ordered GeTe₀.₇₅S₀.₂₅ (Pc, #7) / r2SCAN+rVV10 / volume 26.1 Å³/atom
thallium pyrovanadate (P3̄m1, #164) / r2SCAN / volume 18.3 Å³/atom; vs lab value: volume 18.17 Å³/atom (293 K, diffraction)
Ti₃NbC₄ (Cmmm, #65) / r2SCAN / volume 10.4 Å³/atom
PrMnCoSi₂ (I4̄m2, #119) / r2SCAN / volume 16.7 Å³/atom
Y5Ni2As (I4/mcm) / r2SCAN / volume 23.0 Å³/atom
Sr₂Cu(SeO₃)₂Cl₂ (P2₁/c, #14) / r2SCAN / volume 16.3 Å³/atom
MgHgSe2 (Pmn21) / r2SCAN+rVV10 / volume 27.4 Å³/atom
MnPdGe (P6̄2m, #189) / r2SCAN / volume 15.5 Å³/atom; vs lab value: volume 15.17 Å³/atom (diffraction)
lithium hexafluorostannate (P3̄1m, #162) / r2SCAN / volume 10.6 Å³/atom
ScVO₃ (R3̄, #148) / HSE06 / volume 10.9 Å³/atom
BaSr₂Br₆ (P3̄1m, #162) / r2SCAN / volume 40.4 Å³/atom
FeB4 (Pnnm) / r2SCAN / volume 7.1 Å³/atom; vs lab value: volume 7.28 Å³/atom (diffraction)
Cu₂Si (P6̄2m, #189) / r2SCAN / volume 12.0 Å³/atom
GeMoO₂ (R3̄m, #166) / r2SCAN / volume 11.8 Å³/atom
TaWO₅ (C2/c, #15) / r2SCAN+U / volume 12.2 Å³/atom
Sr₄LaO(BO₃)₃ (Cm, #8) / r2SCAN / volume 14.6 Å³/atom